Computed values

Within r2SCAN+rVV10, LiAgNb2O6 (R-3) is found to have a volume per atom of 12 Å^3/atom.
Within r2SCAN+rVV10, KEuSnF6 (No. 174) is found to have a volume per atom of 14 Å^3/atom.
Within DFT-HSE06, CsClF4 (No. 140) is found to have a volume per atom of 22 Å^3/atom.
Within r2SCAN+rVV10, Li3PH(BH4) (P1) is found to have a volume per atom of 10 Å^3/atom.
In2Te2BrCl (Pm) was studied in r2SCAN+rVV10, where its volume per atom equals 34 Å^3/atom.
Na5CaRh2Ge2 (No. 99) was studied in DFT-r2SCAN, where its volume per atom equals 27 Å^3/atom.
Within DFT-r2SCAN, Y2MgH2 (No. 139) is found to have a volume per atom of 18 Å^3/atom.
Within DFT-r2SCAN, HfTaOs2 (No. 225) is found to have a volume per atom of 16 Å^3/atom.
BeAl3 (No. 221) was studied in DFT-r2SCAN, where its volume per atom equals 14 Å^3/atom.
Within DFT-PBEsol, Ta2MoBC2 (No. 63) is found to have a volume per atom of 11 Å^3/atom.
Within DFT-r2SCAN, MgNb2B4 (No. 71) is found to have a volume per atom of 11 Å^3/atom.
Within DFT-r2SCAN, Ca4PH3I2 (No. 166) is found to have a volume per atom of 22 Å^3/atom.
TiTaRe2 (Fm-3m) was studied in DFT-r2SCAN, where its volume per atom equals 16 Å^3/atom.
ScBC (P63/mmc) was studied in DFT-r2SCAN, where its volume per atom equals 9 Å^3/atom.
Na3Li3Cr2F12 garnet was studied in r2SCAN+U, where its volume per atom equals 11 Å^3/atom. In the lab, it shows a volume of 11.71 Å³/atom (diffraction).
Within r2SCAN+rVV10, Na2InRhF8 (No. 2) is found to have a volume per atom of 13 Å^3/atom.